DFT results

lanthanum magnesium antimonide La2MgSb4 (space group P4/nmm, No. 129)
functional: DFT-r2SCAN
V/N: 29.6 Å³ per atom

LaBaO2Br (space group Cmmm, No. 65)
functional: r2SCAN+D3
V/N: 24.1 Å³ per atom

CaMgSn2P4 (space group I-4)
functional: r2SCANh
V/N: 26.8 Å³ per atom

manganese niobium iodide MnNbI6 (space group R3, No. 146)
functional: r2SCAN+U+rVV10
V/N: 36.7 Å³ per atom

Mg4H29B7 (space group Cm, No. 8)
functional: DFT-r2SCAN
V/N: 15.0 Å³ per atom

Na3Al(BO3)2 (space group P-1)
functional: DFT-r2SCAN
V/N: 10.0 Å³ per atom

PtS (space group P42/mmc), no spin
functional: DFT-r2SCAN
V/N: 18.7 Å³ per atom
expt.: PtS (P42/mmc): volume 18.36 Å³/atom (diffraction)

Mn3Cr3O8 (space group C2/m)
functional: r2SCAN+U
V/N: 10.9 Å³ per atom

ThNi intermetallic (space group Pnma, No. 62)
functional: DFT-r2SCAN
V/N: 21.3 Å³ per atom

Li2Si2S5 (space group I-4)
functional: DFT-r2SCAN
V/N: 31.7 Å³ per atom

rubidium barium arsenide Rb2BaAs2 (space group P63/mmc, No. 194)
functional: DFT-HSE06
V/N: 39.3 Å³ per atom

Na2O2·2H2O (space group C2/m)
functional: r2SCAN+rVV10
V/N: 8.5 Å³ per atom

Ba3CeSe7 (space group Imm2)
functional: r2SCAN+rVV10
V/N: 31.0 Å³ per atom

copper iron fluoride CuFeF6 (space group R-3, No. 148)
functional: DFT-r2SCAN
V/N: 12.1 Å³ per atom

copper magnesium chromium selenide CuMg2CrSe4 (space group Cmmm, No. 65)
functional: r2SCAN+rVV10
V/N: 18.8 Å³ per atom

alpha-Pd3Nb
functional: DFT-PBE
V/N: 15.6 Å³ per atom
expt.: volume 15.01 Å³/atom (diffraction)

FeNa2BO4 (space group Pc, No. 7)
functional: r2SCAN+U
V/N: 11.1 Å³ per atom

LiScCuGa intermetallic (space group F-43m, No. 216)
functional: DFT-r2SCAN
V/N: 14.6 Å³ per atom

Sc3Ga intermetallic (space group Pm-3m, No. 221)
functional: DFT-PBE
V/N: 21.2 Å³ per atom

strontium platinum arsenide SrPtAs (space group P63/mmc, No. 194)
functional: DFT-r2SCAN
V/N: 23.7 Å³ per atom

RhTe6Br3 (space group R-3c, No. 167)
functional: r2SCAN+D4
V/N: 31.3 Å³ per atom

NaGaH2 (space group Cmcm)
functional: DFT-r2SCAN
V/N: 14.3 Å³ per atom

thallium silver gold telluride Tl2AgAuTe4 (space group I-42m, No. 121)
functional: HSEsol
V/N: 30.1 Å³ per atom

Ta4W3Os2Cu intermetallic (space group R-3m, No. 166)
functional: DFT-PBE
V/N: 16.2 Å³ per atom

ThGeF8 (space group Cm, No. 8)
functional: r2SCAN+rVV10
V/N: 14.8 Å³ per atom

tantalum tungsten boride Ta4WB4 (space group Immm, No. 71)
functional: DFT-PBE
V/N: 11.9 Å³ per atom

lithium vanadium fluoride Li2V5F12 (space group P312, No. 149)
functional: DFT-PBE
V/N: 11.9 Å³ per atom

Lu2Fe17 (space group R-3m)
functional: DFT-r2SCAN
V/N: 13.5 Å³ per atom

magnesium aluminum chromium oxide MgAlCrO4 (space group P-4m2, No. 115)
functional: r2SCAN+U
V/N: 9.9 Å³ per atom

sodium iron oxide Na2Fe5O8 (space group P2/m, No. 10)
functional: DFT-r2SCAN
V/N: 10.5 Å³ per atom

cadmium antimonide CdSb2 (space group I4122, No. 98)
functional: r2SCAN+rVV10
V/N: 31.4 Å³ per atom

lead zinc indium selenide PbZnIn2Se4 (space group I222, No. 23)
functional: r2SCAN+rVV10
V/N: 24.8 Å³ per atom